Simulation summary

compound	symmetry	case	lab value	functional	result
NiPt<sub>2</sub>Ta	I-4m2	-	-	SCAN	N(E) within ~0.2 eV of E<sub>F</sub> 0.378 states/eV per atom; average Fermi velocity 4.853 10⁵ m/s
AuCuPtSc	Pmmm	+2.25% biaxial strain in the (001) plane	-	PBEsol	N(E) within ~0.2 eV of E<sub>F</sub> 0.545 states/eV per atom; average Fermi velocity 4.443 10⁵ m/s; E<sub>strained</sub> − E<sub>unstrained</sub> 6.692 meV/atom; mean in-plane stress σ<sub>∥</sub> (positive = tensile) 3.631 GPa
CaGaPt<sub>2</sub>Y	Imm2	-	-	PBEsol	bulk modulus B<sub>0</sub> 106 GPa
AsLiSSe	Cm	+0.5% biaxial strain in the (100) plane	-	r2SCAN	strong optical absorption onset E<sub>onset</sub> at 10 μm⁻¹ 0.832 eV; power reflection coefficient at 589 nm 37.97 %; n(589 nm) 3.043; imaginary refractive index (589 nm) 1.810; n(193 nm) 2.168; imaginary refractive index (193 nm) 1.463
tetragonal dimolybdenum boride	-	-	volume = 12.15 Å³/atom (diffraction)	LDA	volume per atom 12 A^3/atom
MnNiSSe	Pmm2	-	-	r2SCAN+rVV10	N(E) within ~0.2 eV of E<sub>F</sub> 0.472 states/eV per atom; average Fermi velocity 3.447 10⁵ m/s
InAl3SbAs3	P3m1	-	-	PBEsol	lowest q = 0 optical phonon frequency ν<sub>opt</sub> (minus sign if imaginary) 37.18 cm⁻¹
Li2HgGeS2Se2	Fmm2	+1% biaxial strain in the (001) plane	-	PBEsol	volume per atom 23 A^3/atom
FePt2Ni	P4/mmm	-1% uniaxial strain along [100]	-	MACE-MPA-0 (machine-learned potential)	E<sub>strained</sub> − E<sub>unstrained</sub> 0.778 meV/atom; uniaxial stress σ (positive in tension) -1.806 GPa
scheelite-type strontium molybdate	I4<sub>1</sub>/a	-	-	HSE06	calculated E<sub>g</sub>^dir 5.231 eV; harmonic average of the effective mass of holes over crystal directions 2.381 mₑ
Li4NCl	R-3m	+1.5% biaxial strain in the (10-10) plane	-	r2SCAN	calculated E<sub>g</sub>^dir 2.365 eV
B<sub>2</sub>CrV	Amm2	-	-	rev-vdW-DF2	N(E) within ~0.2 eV of E<sub>F</sub> 0.561 states/eV per atom; average Fermi velocity 3.459 10⁵ m/s